Simulation summary

Crystal; Space group; Theory; Remark; Result; expt.
cadmium(II) telluride; Pnnm, no. 58; HSE06+D3; -; "computed direct band gap 1.63 eV; computed E_gap with SO coupling 1.41 eV; ρ_calc 6.17 g/cc; decomposition energy ΔE_d (compound minus competing phases) 40 meV per atom"; "CdTe (F-43m): density 5.85 g/cm³ (300 K); CdTe (cubic, F-43m): band gap 1.45 eV; CdTe (sphalerite, F-43m): band gap 1.5 eV (at Γ)"
ZrO(C2O4); C2/c; HSE06+D3; -; "computed direct band gap 4.66 eV; ρ_calc 3.19 g/cc"; -
B₃O₃N; Pmc2₁, no. 26; DFT-HSE06; -; computed direct band gap 9.51 eV; -
MgAl₃GeN₅; P2₁, no. 4; DFT-r2SCAN; -; computed direct band gap 3.92 eV; -
SnGeS₃; C2/m, no. 12; DFT-HSE06; -; "computed direct band gap 2.59 eV; computed E_gap with SO coupling 2.37 eV"; SnGeS3 (P21/c): band gap 2.23 eV
ZnScGaZrN4; Pc; DFT-HSE06; -; "computed direct band gap 4.30 eV; computed E_gap with SO coupling 3.90 eV"; -
Ba₂Ni₂O₅; I4₁/amd, no. 141; DFT-HSE06; -; computed direct band gap 3.13 eV; -
CdFe₂Te₄; Pc, no. 7; DFT-HSE06; -; "computed direct band gap 1.29 eV; computed E_gap with SO coupling 1.02 eV"; -
NaClF₂; R3̄m, no. 166; DFT-HSE06; -; computed direct band gap 4.29 eV; -
Sr₂Zn₂TiN₄; P2₁/c, no. 14; DFT-r2SCAN; -; computed direct band gap 2.30 eV; -
Rb₅ZnGeBr₃; P2₁/m, no. 11; DFT-r2SCAN; -; computed direct band gap 0.64 eV; -
La₃YO₆; P3̄m1, no. 164; DFT-HSE06; -; "computed direct band gap 5.08 eV; computed E_gap with SO coupling 4.97 eV"; -
Ca2Fe2TaN5; C2; DFT-r2SCAN; -; computed direct band gap 0.88 eV; -
AuGeSe₃; Pm, no. 6; r2SCAN+rVV10; -; computed direct band gap 1.13 eV; -
YFeSiO₅; C2/c, no. 15; DFT-HSE06; -; computed direct band gap 3.41 eV; -
SrV₂O₅; C2/c, no. 15; r2SCAN+U; -; computed direct band gap 0.49 eV; -
SrGa4O7; P63/m; r2SCANh; -; "computed direct band gap 4.73 eV; ρ_calc 5.38 g/cc"; -
Li₂B₃O₄N; Cmc2₁, no. 36; DFT-HSE06; -; computed direct band gap 7.59 eV; -
K₃Mn₅Al₂Ti₂O₁₈; P1, no. 1; DFT-HSE06; -; computed direct band gap 2.43 eV; -
InSnSiN₃; Pca2₁, no. 29; r2SCAN+rVV10; -; computed direct band gap 1.48 eV; -
NiGe2O5; P-1; DFT-HSE06; -; "computed direct band gap 4.26 eV; ρ_calc 5.83 g/cc"; -
Na4Li8Sn3Te2S10; C2; HSEsol; -; "computed direct band gap 1.68 eV; ρ_calc 2.91 g/cc"; -
LiCaNdF₆; P3, no. 143; r2SCAN0; 4f levels left out; computed direct band gap 11.65 eV; -
PbCd5O2(OH)6F4; P1; DFT-HSE06; -; "computed direct band gap 2.40 eV; computed E_gap with SO coupling 2.39 eV"; -
K2TiO3; Cmcm; DFT-HSE06; -; computed direct band gap 5.18 eV; -
La₆Mg₅Ti₅O₂₄; P1̄, no. 2; DFT-HSE06; -; computed direct band gap 4.10 eV; -
xenon(II) bromide; I4/mmm, no. 139; r2SCAN+rVV10; -; computed direct band gap 2.30 eV; -
BeP₂S₆; Fdd2, no. 43; DFT-r2SCAN; -; computed direct band gap 2.77 eV; -
Mg₇Al₂₂O₄₀; Cm, no. 8; DFT-HSE06; -; computed direct band gap 5.60 eV; -
Y₂VMoO₆; P2₁/c, no. 14; r2SCAN+U; -; computed direct band gap 1.24 eV; -
NaAlTe₂; C2/m, no. 12; DFT-HSE06; -; "computed direct band gap 2.93 eV; computed E_gap with SO coupling 2.74 eV"; -
Al2BiSb; P-4m2; r2SCAN+rVV10; -; computed direct band gap 1.05 eV; -